Simulation summary

r2SCAN meta-GGA run on Mn6FeCo5 [Immm] (remark: doubtful: it includes the strain energy of another functional's geometry) finished: formation energy = -0.08 eV per atom
TASK run on BeCaAsH [No. 156] finished: mean electron effective mass = 0.51 electron masses
GFN1-xTB (tight binding) run on h-boron nitride, uniaxial strain ∥ [1-100]: -2.4% finished: mean electron effective mass = 0.71 electron masses
SOGGA run on Cu3MoTi3 [No. 160], under an applied pressure of 1.5 GPa finished: density of states within about 0.2 eV of the Fermi level = 0.946 states/eV per atom
HSE03 run on Mn6CAs2 [No. 162], under an applied pressure of 10 GPa finished: net magnetic moment = 2.12 μB per atom
HSE06 hybrid DFT run on LuTaN2O [P21/c] finished: computed smallest direct gap = 3.450 eV
r2SCAN+D3(BJ) run on In3Se4 [R-3m], at 4 GPa finished: change in volume = -7.458 %
HSE06 hybrid DFT run on LaScSe3 [No. 11] finished: bulk modulus = 48 GPa
LAK run on cubic SrTiO3 [Pm-3m], +1.5% shear strain between [001] and [110] finished: mean electron effective mass = 0.65 electron masses [observed: SrTiO3 (Pm-3m): electron mass 1.8 mₑ (roughly, a density-of-states mass, at light doping, below 9 K, from the electronic specific heat, on Nb-doped single crystals)]
SevenNet-l3i5 (machine-learned potential) run on Pd2Fe7 [No. 164] finished: lowest optical phonon at the zone centre (negative if imaginary) = 68.57 cm⁻¹
r2SCAN meta-GGA run on InCoGaF6 [C2] finished: net magnetic moment = 0.33 μB per atom
DFT-LDA run on ilmenite-type zinc metatitanate [No. 148] finished: computed smallest direct gap = 3.040 eV [observed: band gap 3.1 eV]
HSE06+D3 run on CSe2 (carbon diselenide) [No. 136] (remark: doubtful: it relaxed to a cell whose proportions differ from the given one's by over 8%) finished: volume = 35.7 Å³ per atom
HSE06 hybrid DFT run on NbPt2S6 [No. 12] (remark: doubtful: it includes the strain energy of another functional's geometry) finished: formation energy = -0.54 eV per atom
rVV10 run on C2H3N (methyl cyanide) [No. 14], under an applied pressure of 1.5 GPa finished: mean electron effective mass = 1.76 electron masses
r2SCAN+D3(BJ) run on trigonal elemental selenium, +0.75% [0001]/[1-100] shear strain (remark: doubtful: it relaxed to a cell whose proportions differ from the given one's by over 8%) finished: energy relative to the unstrained cell = 0.112 meV/atom, shear stress = 0.166 GPa